Within PET-OMat-S (machine-learned potential), Ga₃Co₄V (I4/mmm) is found to have a C44 of 102.4 GPa, a VRH Poisson's ratio of 0.331, a polycrystalline longitudinal elastic wave velocity vl of 5.494 km/s, a speed of sound (shear waves, polycrystal) of 2.764 km/s and a Debye temperature derived from elastic moduli of 403.3 K. ordered Cd₀.₇₅Hg₀.₂₅S₀.₂₅Se₀.₇₅ (P3m1) was studied in GGA-PBEsol, where its compression modulus equals 54 GPa. ordered Ga₀.₈₇₅Al₀.₁₂₅Te (P3m1) (on the lattice of Ga7AlSe8) was studied in rSCAN, where its computed Eg equals 0.29 eV. W2B (I4/mcm) was studied in optB88-vdW, where its density of states within about 0.2 eV of the Fermi energy equals 0.589 states/eV per atom. Within PET-OMat-S (machine-learned potential), Ir₃MoHf₄ (I4/mmm) is found to have a heat of formation of -0.82 eV atom⁻¹. tetragonal beta-Bi₂O₃ (+0.5% biaxial strain in the (001) plane) was studied in SCAN, where its computed Eg equals 1.83 eV. When unstrained Bi2O3 (β, P-421c) is measured, the band gap is 2.58 eV (indirect). Within PET-MAD-S 1.6 (machine-learned potential), AlGaInP₃ (P3m1) (on the lattice of InGaAlAs3) (remark: without LO-TO splitting) is found to have a highest phonon wavenumber at q = 0 (without LO–TO splitting) of 396 1/cm. Within r²SCAN, orthorhombic Cu₂GeSe₃ (Imm2) (+2.25% uniaxial strain along [010]) is found to have a volume per atom of 21.8 Å³/atom. Experimentally, unstrained Cu2GeSe3 (Cc) has a volume of 21.48 Å³/atom (293 K, diffraction). Within GGA-PBEsol, Ag₅Te₂Se (C2/c) (+1.2% biaxial strain in the (001) plane) is found to have a volume per atom of 25.0 Å³/atom. Within HSE, PtMg₂O₄ (Cmmm) is found to have an electron effective mass of 0.70 m0. O1-NiO₂ (+0.8% uniaxial strain along [1-100]) was studied in PET-OMAD-S+D3(BJ) (machine-learned potential), where its strain energy per atom equals 0.542 meV per atom and its uniaxial stress (tension positive) equals 2.303 GPa. Within r²SCAN, Co₅Zr (Cmmm) (remark: doubtful; without LO-TO splitting) is found to have a highest phonon wavenumber at q = 0 (without LO–TO splitting) of 275 1/cm.